GeSi5 [Pmma, #51], -2.4% uniaxial strain along [010] | HSE06@PBE (remark: doubtful: the k-points may have missed a band edge, or a crossing of bands) | computed energy band gap: 0.92 eV
ZnGeN2 (zinc germanium dinitride) [R3m, #160] | PBE0 | computed energy band gap: 1.19 eV; vs experimental value: ZnGeN2 (Pna21): band gap = 3.4 eV (direct)
HfZrO4 [Pc], +0.75% biaxial strain in the (010) plane | HSE06@PBE | computed energy band gap: 5.88 eV
ordered W0.75Mo0.25S2 [P-6m2, #187], at 8 GPa | HSE06@PBE | computed energy band gap: 0.87 eV; vs experimental value: W0.75Mo0.25S2 (alloy, P63/mmc): optical gap = 1.9 eV (1 layer, reflectance contrast at room temperature)
Cd2SnGeO6 [R3, #146], +1% biaxial strain in the (0001) plane | PBEsol | computed energy band gap: 0.44 eV
PbZrO3 (lead zirconium oxide) [Pnma, #62] | HSE06@PBE | computed energy band gap: 3.79 eV
GaP (gallium(III) phosphide) [R-3m, #166] | GW (G0W0@PBE) | computed energy band gap: 1.28 eV; vs experimental value: GaP (phase not stated): band gap = 2.26 eV (near room temperature)
cubic BaTiO3 [Pm-3m] | GW (G0W0@LDA) | computed energy band gap: 3.20 eV; vs experimental value: band gap = 3.41 eV (thermal gap from high-temperature equilibrium conductivity (above 600 C), conductivity minimum vs PO2)
In2B2N3P [Pmm2, #25], on the lattice of Ga2B2N3P | rev-vdW-DF2 | computed energy band gap: 0.00 eV
Sc3FeC4 [Immm, #71] | PBEsol | computed energy band gap: 0.00 eV; vs experimental value: band gap = 0 eV (a metal, no gap)
Sc2In3YN6 [Cm, #8] | PBE | computed energy band gap: 1.41 eV
Hg7ZnSe3Te5 [R3m, #160], +2.25% biaxial strain in the (0001) plane | PBEsol | computed energy band gap: 0.00 eV